DFT results

HSE06 hybrid DFT predicts that TlGeBiI6 (P312) has a formation energy of -0.6 eV/atom. MACE-MPA-0+D3(BJ) (machine-learned potential) gives LiOTl (No. 59) a formation energy of -1.4 eV/atom. PET-OMat-S (machine-learned potential) gives PY (No. 221) a formation energy of -1.1 eV/atom. As measured, PY (NaCl type, Fm-3m) has a formation enthalpy of -73.7 kcal/mol. DFT-LDA predicts that AlCr4 (No. 87) (remark: doubtful: it includes the strain energy of another functional's geometry) has a formation energy of -0.1 eV/atom. MS2 gives ordered HgSnS0.5Te1.5 (No. 47) (remark: doubtful: it includes the strain energy of another functional's geometry) a formation energy of -0.2 eV/atom. BEEF-vdW predicts that Hg4ZnSe2Te3 (R3m) has a formation energy of -0.1 eV/atom. PET-OMat-S (machine-learned potential) gives AlCuNiPt (No. 47) a formation energy of -0.6 eV/atom. r2SCAN meta-GGA predicts that K2MgBr2Cl2 (I4/mmm) has a formation energy of -2.1 eV/atom. DFT (PBEsol) gives AsCs2Tl (No. 38) a formation energy of -0.3 eV/atom. r2SCAN meta-GGA gives CrPb2 (No. 180) a formation energy of 0.3 eV/atom. DFT (PBEsol) predicts that PdRu8 (No. 139) has a formation energy of 0.1 eV/atom. DFT (PBEsol) gives Ag4Cu3Pd (No. 12) a formation energy of 0.1 eV/atom. r²SCAN+D3(BJ) gives Al3La3Ru2 (No. 12) a formation energy of -0.5 eV/atom. DFT-LDA predicts that FeTaTe3 (P21/m) (spins ferromagnetic) (remark: doubtful: it includes the strain energy of another functional's geometry) has a formation energy of -0.2 eV/atom. rVV10 predicts that CH3Cl (P21/c) has a formation energy of -0.3 eV/atom. rev-vdW-DF2 predicts that ordered ZrNBr0.25Cl0.25I0.5 (No. 39) has a formation energy of -1.8 eV/atom. DFT (PBEsol) predicts that La2AlO2 (I4/mmm) has a formation energy of -2.3 eV/atom. HSE06 hybrid DFT gives NiPt8 (No. 139) (remark: doubtful) a formation energy of -0.1 eV/atom. r²SCAN+rVV10 gives AgCo3Ni2Sb6 (No. 148) a formation energy of -0.1 eV/atom. DFT (PBEsol) gives Co2MgSi (No. 225) a formation energy of -0.4 eV/atom. DFT (PBEsol) gives Au4PdY (No. 63) a formation energy of -0.5 eV/atom. DFT (PBEsol) gives Hf2LiO6Ti (No. 87) a formation energy of -2.7 eV/atom. r2SCAN meta-GGA gives MnCo5Al6 (Cmmm) (remark: doubtful) a formation energy of -0.5 eV/atom. PET-OMat-S (machine-learned potential) gives Co3FeMn4 (No. 123) a formation energy of 0.0 eV/atom. SevenNet-l3i5+D3(BJ) (machine-learned potential) gives F6S2SiZn3 (No. 164) a formation energy of -2.0 eV/atom. DFT-LDA predicts that C4H6O2S2 (No. 2) (remark: doubtful: it includes the strain energy of another functional's geometry) has a formation energy of -0.5 eV/atom. rev-vdW-DF2 gives B2F8Ta (No. 12) a formation energy of -2.3 eV/atom. DFT-LDA predicts that NiSi (Pmmn) (remark: doubtful: it includes the strain energy of another functional's geometry) has a formation energy of -0.5 eV/atom. Measurements on NiSi (Pnma) find a formation enthalpy of -86.3 kJ/mol. AM05 predicts that AlCoRuZr (No. 216) (remark: doubtful: it includes the strain energy of another functional's geometry) has a formation energy of -0.6 eV/atom. PET-OMat-S (machine-learned potential) gives Au6PdSn (No. 139) a formation energy of -0.1 eV/atom. DFT (PBEsol) predicts that NbSi2Ti3 (No. 42) has a formation energy of -0.7 eV/atom. DFT (PBEsol) predicts that AgPd3Sb6Sn2 (No. 148) has a formation energy of -0.2 eV/atom.